DFT results

## FeGaSi (F-43m)
PBEsol results
remark: without LO-TO splitting
highest zone-center phonon: 293 cm-1

## PVO4 (I41/amd)
PBEsol results
density of states within about 0.4 eV of the Fermi level: 0.379 states/eV per atom
spin polarisation near the Fermi level: 100 %
largest spin moment on one atom: 1.888 μB
experiment: PVO4 (Cmcm): ordered moment = 0.8 μB (for V, 2 K, neutron powder diffraction)